DFT results

DFT (PBEsol) gives monoclinic BiLu2PO8 (space group C2, #5) an ε(0) of 16.9.
r2SCAN+D3(BJ) predicts that orthorhombic AgSr2 (space group Pnnm, #58) has a density of states N(E) averaged over approximately EF ± 0.2 eV of 0.688 states/eV per atom.
DFT (PBEsol) predicts that trigonal SnInBaH (space group P3m1, #156) has a calculated band gap of 0.40 eV.
DFT (PBEsol) predicts that ZrNiSi (space group P-62m) has a lowest zone-center optical phonon frequency (negative if imaginary) of 121.3 1/cm.
r2SCAN+D4 predicts that AlPSiSe (space group P3m1) (remark: doubtful) has an electron band mass of 0.50 m_e.
PBEsol+DMFT gives monoclinic SnCu2MnTe3Se (space group Cm, #8) a largest screened d-shell local moment in the paramagnetic phase of 4.350 μ_B and a max. d-shell μ_inst of 4.401 μ_B.
AM05 gives rhombohedral GaCuPdBa (space group R3m, #160) (+3% (0001) biaxial strain) a mean atomic volume of 23.8 Å³/atom.
r2SCAN meta-GGA gives Sn2CdS2Se (space group P3m1) (on the lattice of Pb2CdS2Se) an average nearest-neighbor distance of 2.777 Å and a mean bond length between the Sn site and its 6 nearest neighbours of 2.989 Å.
rSCAN gives rhombohedral Sn3Ge3Si2 (space group R3m, #160) a density of states N(E) averaged over approximately EF ± 0.2 eV of 0.134 states/eV per atom.
HSE06 hybrid DFT gives kesterite-type SnZnCu2S4 (+2.4% biaxial strain parallel to (001), zero out-of-plane strain) a calculated band gap of 1.16 eV.
r2SCAN meta-GGA gives orthorhombic GaNbTiHf (space group Cmm2, #35) a density of states N(E) averaged over approximately EF ± 0.4 eV of 1.000 states/eV per atom.
PBEsol+SOC predicts that MoNi3 (space group Pmmn) has a density of states N(E) averaged over approximately EF ± 0.2 eV of 0.783 states/eV per atom.
HSE06 hybrid DFT gives orthorhombic Al3PtNb2 (space group Cmmm, #65) (+2% (001) biaxial strain) a density of states N(E) averaged over approximately EF ± 0.2 eV of 0.324 states/eV per atom, an E_strained − E_unstrained of 9.562 meV/atom and an average in-plane stress (σxx + σyy)/2 (tensile > 0) of 3.569 GPa.
MACE-MPA-0 (machine-learned potential) predicts that cubic Zn4VTi (space group F-43m, #216) (remark: not the ground state) has a heat of formation of -0.08 eV atom⁻¹.
PET-MAD-S 1.6+D3(BJ) (machine-learned potential) gives orthorhombic Sn2GeSiO8 (space group Cmmm, #65) a lowest zone-center optical phonon frequency (negative if imaginary) of 132.7 1/cm, a κl,avg (300 K) of 27.78 W/(m·K) and a Tr(κL)/3 at 300 K with zero isotopic mass variance of 28.94 W/(m·K).
r2SCAN meta-GGA gives triclinic AlGaCdSeS2Te (space group P1, #1) (remark: doubtful) a direction-averaged hole mass mh (harmonic mean) of 0.475 m_e.
DFT (PBEsol) gives orthorhombic Ag3AuLa2 (space group Pmm2, #25) (2 GPa) a mean atomic volume of 22.6 Å³/atom.
r2SCAN meta-GGA gives orthorhombic VW3C4 (space group Pmm2, #25) a heat of formation of -0.22 eV atom⁻¹.
SCAN+rVV10 gives CaLaNO (space group R3m) a calculated band gap of 2.11 eV.
PBEsol on HSE06 bands + SOC gives rhombohedral AuScO2 (space group R-3m, #166) a 300 K ab-plane hole mobility μh of 116.7 cm²/Vs, a c-axis μp at 300 K of 39.88 cm²/Vs, a mean in-plane hole mobility at 300 K (plane of strain) of 116.7 cm²/Vs and an out-of-plane hole mobility at 300 K (normal to the strain plane) of 39.88 cm²/Vs.
optB86b-vdW gives rhombohedral Al4ZnP4S (space group R3m, #160) a calculated smallest direct gap of 2.213 eV.
r2SCAN meta-GGA predicts that triclinic SnTiNb2S8 (space group P-1, #2) (remark: doubtful: it includes the strain energy of another functional's geometry) has an excess enthalpy over a mechanical mixture of C2/m NbSnS4 and C2/m NbTiS4 of 29.99 meV/atom.
HSE06 hybrid DFT gives orthorhombic AlIn4PAs4 (space group Imm2, #44) ([100] axis strained uniaxially by +1%) a lattice parameter a of 4.267 Å, a b-axis lattice constant of 4.224 Å, a unit cell dimension c of 29.77 Å, a ρ of 5.056 g/cm^3, an average nearest-neighbor distance of 2.572 Å and a shortest As–neighbor distance in the first coordination shell of 2.496 Å.
r2SCAN meta-GGA gives hexagonal BeNaAs (space group P-6m2, #187) a mean atomic volume of 19.0 Å³/atom. As measured, BeNaAs (P63/mmc) has a volume of 18.85 Å³/atom (diffraction).